Simulation summary

## TaMo3CN [No. 8], under biaxial strain of +0.75% in the (001) plane
r2SCAN meta-GGA results
unit-cell parameter a: 10.13 angstrom
b: 2.967 angstrom
c: 5.138 angstrom
density ρ: 10.80 g/cm^3
mean NN distance: 2.116 angstrom
shortest bond length from C to its first coordination sphere: 2.114 angstrom

## chalcopyrite copper indium sulfide [No. 122]
DFT (PBE) results
unit-cell parameter a: 5.580 angstrom
c: 11.24 angstrom
density ρ: 4.603 g/cm^3
mean NN distance: 2.380 angstrom
expt.: a = 5.528, c = 11.08 Å (chalcopyrite, 298 K), density 4.75 g/cm³ (chalcopyrite)

## TiVO4 [No. 113], -3% [110] uniaxial strain
DFT (PBEsol) results
unit-cell parameter a: 4.495 angstrom
c: 5.864 angstrom
density ρ: 4.566 g/cm^3
mean NN distance: 1.856 angstrom
shortest bond length from V to its first coordination sphere: 1.796 angstrom
maximum distance from V to its first-shell neighbors: 2.036 angstrom

## Li2NbBiO6 [No. 148], under biaxial strain of +3% in the (0001) plane
DFT (PBE) results
unit-cell parameter a: 5.425 angstrom
c: 14.06 angstrom
density ρ: 5.724 g/cm^3
mean NN distance: 2.021 angstrom
shortest bond length from O to its first coordination sphere: 2.005 angstrom
maximum distance from O to its first-shell neighbors: 2.156 angstrom

## ordered Ga0.75Al0.25As [No. 160], -1% [1-100] uniaxial strain
DFT (PBEsol) results
unit-cell parameter a: 3.979 angstrom
c: 39.29 angstrom
density ρ: 4.924 g/cm^3
mean NN distance: 2.442 angstrom
shortest bond length from Ga to its first coordination sphere: 2.441 angstrom
maximum distance from Ga to its first-shell neighbors: 2.454 angstrom

## zinc-blende GaP [F-43m], at 4 GPa
DFT (PBE) results
unit-cell parameter a: 5.420 angstrom
density ρ: 4.201 g/cm^3
mean NN distance: 2.347 angstrom
mean distance d_avg of the 4 nearest atoms from the P site: 2.347 angstrom
expt.: GaP (cubic -43m, F-43m) at ambient pressure: density 4130 kg/m³; GaP (zincblende, F-43m) at ambient pressure: a = 5.449 Å

## rubidium iron molybdate [No. 164], +1.5% [1-100] uniaxial strain
DFT-LDA results
unit-cell parameter a: 5.558 angstrom
c: 7.038 angstrom
density ρ: 4.112 g/cm^3
mean NN distance: 1.855 angstrom
shortest bond length from O to its first coordination sphere: 1.727 angstrom
maximum distance from O to its first-shell neighbors: 1.847 angstrom
expt.: unstrained RbFeMo2O8 (P-3m1): a = 5.69, c = 7.48 Å

## BiGaO3 [No. 161], under biaxial strain of -0.75% in the (0001) plane
DFT (PBEsol) results
unit-cell parameter a: 5.483 angstrom
c: 13.74 angstrom
density ρ: 9.099 g/cm^3
mean NN distance: 2.009 angstrom
shortest bond length from Bi to its first coordination sphere: 2.314 angstrom
maximum distance from Bi to its first-shell neighbors: 2.453 angstrom

## ordered Sr0.5Ca0.5Mg2 [No. 186], under biaxial strain of -1.5% in the (0001) plane
DFT (PBEsol) results
unit-cell parameter a: 6.215 angstrom
c: 10.20 angstrom
density ρ: 2.189 g/cm^3
mean NN distance: 3.271 angstrom
shortest bond length from Mg to its first coordination sphere: 3.073 angstrom
maximum distance from Mg to its first-shell neighbors: 3.141 angstrom

## zinc-blende BP [F-43m]
r2SCAN meta-GGA results
unit-cell parameter a: 4.532 angstrom
density ρ: 2.982 g/cm^3
mean NN distance: 1.962 angstrom
expt.: a = 4.54 Å (zincblende, 298 K), density 2.9 g/cm³ (sphalerite, low-temperature form)

## AgVW2O8 [No. 15]
PBE+U results
unit-cell parameter a: 9.795 angstrom
b: 11.77 angstrom
c: 5.144 angstrom
conventional unit cell angle β: 91.10 degrees

## La2CoVS6 [P4/mmm]
DFT (PBEsol) results
unit-cell parameter a: 6.342 angstrom
c: 4.579 angstrom
density ρ: 5.229 g/cm^3
mean NN distance: 2.414 angstrom

## Ta2TiC3 [No. 164], +1.5% [0001] uniaxial strain
DFT (PBEsol) results
unit-cell parameter a: 3.104 angstrom
c: 7.710 angstrom
density ρ: 11.51 g/cm^3
mean NN distance: 2.199 angstrom
shortest bond length from C to its first coordination sphere: 2.187 angstrom
maximum distance from C to its first-shell neighbors: 2.224 angstrom

## ordered EuS0.5Te0.5 [No. 123], -2% [001] uniaxial strain
DFT (PBE) results
unit-cell parameter a: 4.403 angstrom
c: 6.107 angstrom
density ρ: 6.502 g/cm^3
mean NN distance: 3.053 angstrom
shortest bond length from Te to its first coordination sphere: 3.053 angstrom
maximum distance from Te to its first-shell neighbors: 3.113 angstrom

## SnGeS4, sheet, -1% uniaxial strain in its plane, at right angles to a shortest lattice vector
DFT (PBE) results
unit-cell parameter a: 3.579 angstrom
b: 6.136 angstrom
mean NN distance: 2.466 angstrom
thickness t measured between outermost atomic centres: 2.916 angstrom
shortest bond length from S to its first coordination sphere: 2.431 angstrom
maximum distance from S to its first-shell neighbors: 2.567 angstrom

## RbBSe3 [No. 14], under biaxial strain of +1.6% in the (100) plane
r2SCAN meta-GGA results
unit-cell parameter a: 7.289 angstrom
b: 12.70 angstrom
c: 6.324 angstrom
density ρ: 3.908 g/cm^3
mean NN distance: 2.361 angstrom
shortest bond length from Se to its first coordination sphere: 2.050 angstrom
expt.: RbBSe3 (P21/c): a = 7.279, b = 12.385, c = 6.169 Å (X-ray diffraction, on the paper's own axes)

## LiNbO3-type manganese titanate, at 2.5 gigapascals
DFT (PBEsol) results
unit-cell parameter a: 5.130 angstrom
c: 13.64 angstrom
density ρ: 4.831 g/cm^3
mean NN distance: 1.908 angstrom
expt.: MnTiO3 (LiNbO3 structure (MnTiO3 II), R3c) at ambient pressure: a = 5.205, c = 13.7 Å; MnTiO3 (LiNbO3 structure (MnTiO3-II), R3c) at ambient pressure: density 4.68 g/cm³

## SrLaFe2O6 [P4/mmm]
DFT (PBEsol) results
unit-cell parameter a: 3.802 angstrom
c: 7.620 angstrom
density ρ: 6.544 g/cm^3
mean NN distance: 2.051 angstrom
shortest bond length from La to its first coordination sphere: 2.642 angstrom
maximum distance from La to its first-shell neighbors: 2.689 angstrom

## Ba2Bi2O5 [No. 14], under biaxial strain of +2.4% in the (001) plane
r2SCAN meta-GGA results
unit-cell parameter a: 7.595 angstrom
b: 7.724 angstrom
c: 6.014 angstrom
density ρ: 7.377 g/cm^3
mean NN distance: 2.231 angstrom
shortest bond length from Bi to its first coordination sphere: 2.084 angstrom
expt.: Ba2Bi2O5 (P21/c): a = 7.341, b = 7.579, c = 6.072 Å (synchrotron X-ray and neutron powder diffraction, on the paper's own axes)

## NaW7 [P-4m2], -1.5% biaxial strain in the (110) plane
DFT (PBE) results
unit-cell parameter a: 5.082 angstrom
c: 5.064 angstrom
density ρ: 16.64 g/cm^3
mean NN distance: 2.599 angstrom
shortest bond length from Na to its first coordination sphere: 2.532 angstrom
maximum distance from Na to its first-shell neighbors: 3.143 angstrom

## In2GaTe2Se [No. 71], +3% [010] uniaxial strain
r2SCAN meta-GGA results
unit-cell parameter a: 4.192 angstrom
b: 6.291 angstrom
c: 12.53 angstrom
density ρ: 6.365 g/cm^3
mean NN distance: 2.907 angstrom
shortest bond length from Ga to its first coordination sphere: 2.932 angstrom

## LuMn5Sn [No. 62]
DFT (PBE) results
unit-cell parameter a: 8.115 angstrom
b: 4.977 angstrom
c: 10.45 angstrom

## TaNb2P3 [No. 139]
DFT (PBEsol) results
unit-cell parameter a: 3.549 angstrom
c: 15.11 angstrom
density ρ: 8.025 g/cm^3
mean NN distance: 2.480 angstrom
shortest bond length from P to its first coordination sphere: 2.472 angstrom
maximum distance from P to its first-shell neighbors: 2.600 angstrom

## Ti3VSi4 [No. 6], at 20 gigapascals
DFT (PBEsol) results
unit-cell parameter a: 4.774 angstrom
b: 3.513 angstrom
c: 6.074 angstrom
density ρ: 5.003 g/cm^3
mean NN distance: 2.374 angstrom
shortest bond length from Ti to its first coordination sphere: 2.423 angstrom